Calculated properties

WTa3S6 (space group R3) was studied in DFT-PBEsol, where its density of states within about 0.2 eV of the Fermi energy equals 0.519 states/eV per atom.
Al5IrTa2 (space group C2/m) was studied in DFT (r2SCAN), where its volume per atom equals 15.7 Å³/atom.
Within hybrid DFT (HSE06), NiMo2W2 (space group P1) is found to have a computed bandgap of 0.00 eV.
Within DFT (r2SCAN), Cs2SnF6 (space group Fm-3m) is found to have an electron effective mass of 0.69 m_0.
calcium disilicide (CaSi2) (space group P4_332) was studied in DFT (r2SCAN), where its volume per atom equals 21.4 Å³/atom. Measurements on CaSi2 (P-3m1) find a volume of 22.25 Å³/atom (diffraction).
CoLaSi2 (space group Cmcm) was studied in DFT-PBEsol, where its volume per atom equals 17.4 Å³/atom.
Within DFT (LDA), C4H9NO4Se (space group Pc) is found to have a computed bandgap of 3.56 eV.
Within DFT-PBEsol, CoRu2W (space group Pmm2) (at the lattice parameters of NbRu2Co) is found to have a density of states within about 0.2 eV of the Fermi energy of 0.853 states/eV per atom.
Within r²SCAN+rVV10, NbPt4Se8Te2 (space group P3m1) (at 0.5 GPa) is found to have a computed bandgap of 0.00 eV.
Rb2CaBr4 (space group I4/mmm) was studied in DFT (r2SCAN), where its ΔE_f equals -2.24 eV per atom.
Within DFT (r2SCAN), Zn2CuCdO4 (space group P2/m) (under an applied pressure of 12 GPa) is found to have a volume per atom of 10.0 Å³/atom.
PbGeSi4N8 (space group I-4) was studied in BEEF-vdW, where its volume per atom equals 11.2 Å³/atom.
Within DFT-PBEsol, Zr2CN (space group C2/m) is found to have a computed bandgap of 0.00 eV.
Within DSH, InK2H5 (space group P4/mmm) is found to have a computed bandgap of 3.53 eV.
molybdenum(IV) bromide (MoBr4) (space group C2/m) (uniaxial strain ε = +1.6% along [001]) was studied in DFT (LDA), where its computed bandgap equals 0.00 eV.
Within r²SCAN+rVV10, Fe2Ga2O5 (space group P-3m1) (no spin) is found to have an a of 3.036 Å, a lattice constant c of 11.49 Å, a ρ_calc of 5.995 g cm⁻³ and an average nearest-neighbor distance of 1.900 Å.
AuCu2Fe (space group R-3m) (at the lattice parameters of FePd2Au) was studied in DFT-PBEsol, where its average nearest-neighbor distance equals 2.646 Å and its ⟨d_NN⟩ (Cu site, 12-fold coordination) equals 2.742 Å.
Within DFT (r2SCAN), SnZnK2Se4 (space group I-42m) is found to have a bulk elastic modulus of 25 GPa.
2H-tungsten(IV) telluride (space group P6_3/mmc) was studied in DFT (LDA), where its computed bandgap equals 0.75 eV. When WTe2 (1T', 6-layer polytype) is measured, the band gap is 0.06 eV (quantum spin Hall monolayer on bilayer graphene/6H-SiC, ARPES).
Within DFT-PBEsol, Pt4Ce3Ge2Si2 (space group Immm) (under an applied pressure of 1.5 GPa) is found to have a computed bandgap of 0.00 eV.
AlHfZr4N6 (space group C2/m) ((001)-plane biaxial strain: +1%, cell clamped out of plane) was studied in hybrid DFT (HSE06), where its density of states within about 0.4 eV of the Fermi energy equals 0.207 states/eV per atom, its strain energy E_s equals 3.630 meV atom⁻¹ and its direction-averaged in-plane stress σ_ip (positive for tension) equals 4.415 GPa.
Within DFT (r2SCAN), Al2In3PSb4 (space group C2) is found to have a strong-absorption onset (α = 10 μm⁻¹) of 1.905 eV, a reflectivity at 589 nm of 43.67 %, a refractive index n (λ = 589 nm) of 4.642, an optical extinction coefficient at a wavelength of 589 nm of 1.063, a refractive index n (λ = 193 nm) of 0.883 and an optical extinction coefficient at a wavelength of 193 nm of 2.273.
Within vdW-DF-cx, Pt2HfS6 (space group C2/m) is found to have a computed smallest valence-to-conduction band gap at the same k-point of 1.090 eV.
Within EAM (force field), CoFeZr2 (space group P4/mmm) is found to have a bulk elastic modulus of 139 GPa.
Bi2GaIn (space group I-42d) ((001) biaxial strain, ε = +1.2%) was studied in DFT-PBEsol, where its volume per atom equals 34.8 Å³/atom.
Within MS-B86bl, Ni5In (space group P-62m) (remark: doubtful: it includes the strain energy of another functional's geometry) is found to have a ΔE_f of 0.02 eV per atom.
Within DFT (r2SCAN), TcCsBr6 (space group R-3m) (at the lattice parameters of CsTcCl6) is found to have an average nearest-neighbor distance of 2.599 Å and an average distance from the Br site to the atoms in its nearest-neighbour shell of 2.436 Å.
Al5NiWTi (space group P2) (+3% strain along [010], no Poisson relaxation) was studied in DFT (r2SCAN), where its density of states within about 0.2 eV of the Fermi energy equals 0.592 states/eV per atom, its strain energy E_s equals 12.11 meV atom⁻¹ and its applied uniaxial stress (σ > 0 for tension) equals 8.602 GPa.
Within DFT (r2SCAN), Ni5Ru4 (space group I4/mmm) is found to have a density of states within about 0.2 eV of the Fermi energy of 1.452 states/eV per atom, a shear modulus (VRH average) of 122.3 GPa, a Young's modulus E in the Hill approximation of 318.1 GPa, a C11 of 454.9 GPa, a C12 of 127.8 GPa and a C13 of 204.2 GPa.
Within hybrid DFT (HSE06), copper(II) metavanadate (CuV2O6) (space group P-1) (remark: doubtful: the cell's symmetry or starting geometry may have kept it from a lower structure) is found to have a computed bandgap of 3.30 eV.
TiSiC2 (space group Pmm2) (on the lattice of PbSiC2) was studied in rev-vdW-DF2 (remark: doubtful), where its average electron speed at the Fermi level equals 2.913 10⁵ m/s.
Au4TiMg (space group Cmmm) was studied in MS-PBEl, where its ΔE_f equals -0.59 eV per atom.